Computed values

## Sc8ZnCuSe2S4 [C2/m]
DFT-PBEsol results
volume per atom: 18 Å³/atom

## Cs3TlCd2Ti2O8 [P-4]
DFT-PBEsol results
E_form: -2.0 eV atom⁻¹

## BaScIrO6 [P312], neutral Sc interstitial, 27-atom cell
hybrid DFT (HSE06) results
DOS within ~0.4 eV of EF: 0.001 states/eV per atom
total spin moment per cell: 9 Bohr magnetons
highest spin moment of any atom: 1.454 Bohr magnetons

## MgPd8 [I4/mmm]
DFT-PBEsol results
volume per atom: 15 Å³/atom

## ordered Na0.5Li0.5VSe1.5S0.5 [C2/m]
DFT (r2SCAN) results
volume per atom: 17 Å³/atom

## CaMnIn4Se8 [R3m], substitutional Ga impurity at the In site (6-fold site), on 1 of 8 sublattice sites
DFT-PBEsol results
remark: doubtful
energy of substitution: 0.3 eV

## (100) BeCdSe2 surface [Pmn21], thickness t = 5.8 Å
WC results
CBM depth below vacuum: 3.7 eV

## Mo2CoNi2Si4 [P-3m1], (10-10) surface, 9.8 Å film
DFT-PBEsol results
workfunction: 4.6 eV

## francium astatide [Pm-3m], substitutional I impurity at the At site, on 1 of 16 sublattice sites
hybrid DFT (HSE06) results
calculated largest eigenvalue gap in the neighborhood of the Fermi level: 3.456 eV
calculated energy gap between occupied and unoccupied states: 3.456 eV

## (100) SrPdZnGe2 surface [I-4m2], thickness t = 8.5 Å
DFT (r2SCAN) results
mean NN distance: 2.639 Å
z_max − z_min of the slab's atomic positions: 6.898 Å
shortest interatomic distance d_min: 2.480 Å

## Ca3PdIn3Ge2 [P-62m]
hybrid DFT (HSE06) results
calculated electronic band gap: 0.0 eV

## ordered Cd0.2Hg0.4Zn0.4Se [I-4m2]
hybrid DFT (HSE06) results
volume per atom: 27 Å³/atom

## Y4SiAs2Se [I-4m2], substitutional Sb impurity at the Se site, on 1 of 8 sublattice sites
rev-vdW-DF2 results
DOS within ~0.4 eV of EF: 0.248 states/eV per atom

## (11-20) BaBePH surface [P3m1], thickness t = 6.0 Å
DFT (r2SCAN) results
ionisation energy: 3.7 eV

## ε-silver vanadium oxide [C2/m]
HLE17 results
calculated largest eigenvalue gap in the neighborhood of the Fermi level: 1.085 eV
calculated energy gap between occupied and unoccupied states: 1.085 eV
lab value: Ag2V4O11 (C2/m): band gap = 2.0 eV (nanostructure, diffuse reflectance)

## (010) Rb2AgNbS4 surface [Fddd], thickness t = 16.9 Å
HISS+SOC results
CBM depth below vacuum: 2.9 eV

## Ba2TiO4 [P21/c], H substituting for O (site 1 of 4), 1 in 16
PBEsol+DMFT results
largest long-lived d-shell local moment in the paramagnetic state: 0.861 Bohr magnetons
highest instantaneous on-site magnetic moment of the d electrons: 1.409 Bohr magnetons

## FeCo5 [P4/mmm], (110) surface, 3.5 Å film
hybrid DFT (HSE06) results
remark: doubtful: the cells may be in different spin or electronic states, so their differences needn't come from the stated change
DOS within ~0.2 eV of EF: 0.269 states/eV per atom
spin polarization P close to the Fermi level: -14.08 %
highest spin moment of any atom: 3.352 Bohr magnetons

## Mg7In [C2/m], neutral vacancy on the In sublattice, calculated in a cell of 32 atoms
mBEEF results
DOS within ~0.4 eV of EF: 0.427 states/eV per atom

## CsBC4N4 [I41/a]
HSEsol results
calculated largest eigenvalue gap in the neighborhood of the Fermi level: 7.890 eV
calculated energy gap between occupied and unoccupied states: 7.890 eV

## Au5Ag [P4/mmm], neutral vacancy on the Au sublattice (site 2 of 3), 24-atom simulation cell, Ag-rich chemical potentials
DFT-PBEsol results
formation energy E_f: 0.6 eV

## (110) tantalum monoxide surface [Pm-3m], thickness t = 12.8 Å
SevenNet-l3i5 (machine-learned potential) results
surface energy σ: 2.5 J/m²

## Cs2LiCdF6 [Fm-3m]
DFT (r2SCAN) results
volume per atom: 16 Å³/atom

## AgZn2GaS4 [I-42m], (100) surface, 5.5 Å film
DFT-PBEsol results
ionisation energy: 6.0 eV

## (110) Co4CuGa5 surface [P4/mmm], thickness t = 4.0 Å
DFT (r2SCAN) results
remark: doubtful
spin polarization P close to the Fermi level: -50.46 %

## IrCuZn6 [Pmm2]
hybrid DFT (HSE06) results
DOS within ~0.4 eV of EF: 0.238 states/eV per atom

## (110) orthorhombic cadmium stannate surface, thickness t = 9.7 Å
HISS results
calculated minimum direct energy gap: 2.130 eV

## Hf5Zn2Ga [I4/mmm]
r2SCAN+rVV10 results
DOS within ~0.4 eV of EF: 0.753 states/eV per atom

## MgTi [P4/nmm]
DFT-PBEsol results
volume per atom: 19 Å³/atom

## CaMnF5 [C2/c], substitutional Zn impurity at the Mn site, on 1 of 4 sublattice sites
PBEsol+DMFT results
remark: not the ground state
largest long-lived d-shell local moment in the paramagnetic state: 3.858 Bohr magnetons
highest instantaneous on-site magnetic moment of the d electrons: 3.922 Bohr magnetons

## (110) CaMgY2 surface [P4/mmm], thickness t = 5.3 Å
WC results
DOS within ~0.2 eV of EF: 1.391 states/eV per atom

## LaAu2ZnAl [F222]
DFT (r2SCAN) results
a-axis length: 6.085 Å
density: 9.895 g/cm3
mean NN distance: 2.740 Å
average distance from Al to its 4 nearest neighbors: 2.589 Å